First-principles data

Within PBEsol, Ag2CdZn3Ga2S8 in P1 (at 2 GPa) is found to have a theoretical smallest direct gap of 1.507 eV.

Within r2SCAN, rhombohedral CdSn₄Se₂Te₃ in R3m is found to have a theoretical smallest direct gap of 0.370 eV.

Within HSE06, orthorhombic ZrLi₂Rb₂Te₄ in C222 is found to have a theoretical smallest direct gap of 2.389 eV and a mh* (harmonic average over directions) of 0.677 m₀.

Within DD-r²SCANH, monoclinic SnMgN₂ in Cm is found to have a theoretical smallest direct gap of 1.829 eV. Measurements on SnMgN2 (alloy, Fm-3m) find a band gap of 2.3 eV.

orthorhombic Cu₂SiSe₃ in Cmc2₁ was studied in HSE06, where its theoretical smallest direct gap equals 1.871 eV and its median optical excitation energy equals 5.734 eV.

Within LDA, ZrSnS2Se2 in P3m1 is found to have a theoretical smallest direct gap of 1.128 eV.

cubic TiSiO₄ in F4̄3m was studied in SCAN, where its theoretical smallest direct gap equals 4.898 eV.

triclinic Cu₄P₃Te₄ in P1̄ was studied in PBEsol, where its theoretical smallest direct gap equals 0.564 eV.

Within evGW0@r²SCAN, NaHCl2 in Pnnm is found to have a theoretical smallest direct gap of 8.937 eV.

monoclinic AgSeO₂F in P2₁/m was studied in mBJ, where its theoretical smallest direct gap equals 2.886 eV.

Within HSE06@PBE, wurtzite MgSe in P63mc (-0.75% uniaxial strain along [1-100]) is found to have a theoretical smallest direct gap of 3.585 eV. In the lab, unstrained MgSe (zincblende, F-43m) shows a band gap of 4.0 eV.

trigonal MgCa₂BaSi₂O₈ in P3̄m1 was studied in SCAN, where its theoretical smallest direct gap equals 5.638 eV.

triclinic C₈H₆O₄S₂W in P1̄ (under 3 GPa) was studied in rVV10 (remark: doubtful: the cell isn't fully relaxed), where its theoretical smallest direct gap equals 1.425 eV.

triclinic GaYI₂Cl₂ in P1̄ ((001)-plane biaxial strain: -2%) was studied in DD-r²SCANH, where its theoretical smallest direct gap equals 3.263 eV.

monoclinic VNbMgO₆ in Cm was studied in mBJ, where its theoretical smallest direct gap equals 3.191 eV.

tetragonal ZnLiBN₂ in I4̄m2 was studied in TASK, where its theoretical smallest direct gap equals 4.931 eV.

CaSbAsO6 in P312 was studied in GW (G0W0@r²SCAN), where its theoretical smallest direct gap equals 6.047 eV.

monoclinic C₆H₄BrNO in P2₁ was studied in HSE06+D3(BJ), where its theoretical smallest direct gap equals 2.218 eV.

Within HSE06, cubic AlLaF₆ in Fm3̄m (+1% axial strain in the [110] direction) is found to have a theoretical smallest direct gap of 9.257 eV, a strain energy per atom of 0.278 meV atom⁻¹ and an applied uniaxial stress (σ > 0 for tension) of 0.507 GPa.

tetragonal CdPb₄S₅ in I4/mmm was studied in HSE06, where its theoretical smallest direct gap equals 1.357 eV and its median optical excitation energy equals 3.806 eV.

Within HISS, tetragonal MnK₃Cl₅ in I4/mcm (↑↓↑↓ spin stacking of (101) planes) is found to have a theoretical smallest direct gap of 6.344 eV and a largest single-site spin moment (m_max) of 4.481 μ_B.

orthorhombic ZnAu₂SiSe₄ in Pmn2₁ (-1% axial strain in the [001] direction) was studied in r2SCAN, where its theoretical smallest direct gap equals 1.330 eV.

Within r²SCAN0, hexagonal PbS in P6₃mc ((0001)-plane biaxial strain: +1%) is found to have a theoretical smallest direct gap of 1.566 eV. When unstrained PbS (rocksalt, Fm-3m) is measured, the smallest direct gap is 0.41 eV (300 K, direct).

Within TM, tetragonal Zn₄SSePo₂ in I4̄2m (+3% axial strain in the [110] direction) is found to have a theoretical smallest direct gap of 0.163 eV.

Within HSE06, beta-GaAgO₂ ([001], [010] shear strain component = +5.4%) is found to have a theoretical smallest direct gap of 1.931 eV, a median optical excitation energy of 9.685 eV, a strain energy per atom of 3.795 meV atom⁻¹ and a τ of 1.646 GPa. In the lab, unstrained GaAgO2 (Pna21) shows a band gap of 2.2 eV (powder).

rhombohedral Sn₂InCuO₆ in R3 (-1.5% axial strain in the [0001] direction) was studied in HSE06 (remark: doubtful), where its theoretical smallest direct gap equals 0.435 eV.

Within HSE06, SrCaY4O8 in Amm2 (+2.4% biaxial strain in the (001) plane) is found to have a theoretical smallest direct gap of 4.824 eV.

monoclinic C₄H₇I₂NS₂ in Cc (under 5 GPa) was studied in HISS, where its theoretical smallest direct gap equals 3.631 eV.

tetragonal LiNa₂SbS₄ in I4̄ (same cell size and shape as Na₂LiSbSe₄) was studied in HSE06, where its theoretical smallest direct gap equals 3.253 eV and its mh* (harmonic average over directions) equals 1.389 m₀.

Within evGW@r²SCAN, CaS2C2O6F6 in R-3 (-1.2% biaxial strain in the (0001) plane) is found to have a theoretical smallest direct gap of 11.53 eV.

Within HSE06+D3, monoclinic SeBr₃ in Cm is found to have a theoretical smallest direct gap of 2.320 eV.

Within PBE0-1/3, rhombohedral MgHg₃CdSe₅ in R3m (under 1.5 GPa) is found to have a theoretical smallest direct gap of 1.660 eV.